Computed values

1. wurtzite LiBr, at 3 GPa: HSE06@PBE theoretical lowest direct bandgap 6.363 eV; vs measured: LiBr (rock salt, Fm-3m) at ambient pressure: band gap = 7.6 eV (mostly low-temperature values)
2. TiCaO3 (space group P4/mbm): r2SCAN volume 11.3 Å^3/atom; vs measured: TiCaO3 (Pnma): volume = 11.17 Å³/atom (diffraction)